DFT-r2SCAN predicts that triclinic KCs5O2F2 (P1) has a magnetic moment of 0.00 μB/atom.

DFT-r2SCAN predicts that orthorhombic Sc2CuKS4 (Cmcm) has a magnetic moment of 0.00 μB/atom.

DFT-r2SCAN gives monoclinic GaCoMn8 (Pc) a max. atomic moment of 3.71 Bohr magnetons, a volume magnetization μ_0M of 0.00 T, an abs((N_↑ − N_↓)/(N_↑ + N_↓)) at E_F of 0.0 % and a magnetic energy difference ΔE = E_other − E_FM (lowest-energy other order) of -191 meV per magnetic atom.

DFT-r2SCAN gives Cs2HgSn (P3121) a cell volume per atom of 50.0 Å³/atom.

DFT-r2SCAN gives MAB phase Mn2AlB2 (Cmmm) a K_0 of 137 GPa.

Experiment gives CeCs2Cl6 (P-3m1) a volume of 32.48 Å³/atom (diffraction). the RPA on the volume (on PBEsol's orbitals) gives trigonal CeCs2Cl6 (P-3m1) a volume in the random-phase approximation of 31.65 Å³/atom.

r²SCAN+rVV10 predicts that hexagonal In2CaSb2 (P63/mmc) has an energy released on N2 uptake of 0.47 eV per molecule.

When BaF2 (Fm-3m) is measured, the cohesive energy is 366.7 kcal/mol. When BaF2 (phase not stated) is measured, the density is 4886 kg/m³ (single crystal, cubic m3m). DFT-PBE predicts that BaF2 (Cmcm) has a ρ of 5.11 g/cm^3, an energy above the convex hull of competing phases of 189 meV/atom and a cohesion energy of 5.11 eV/atom.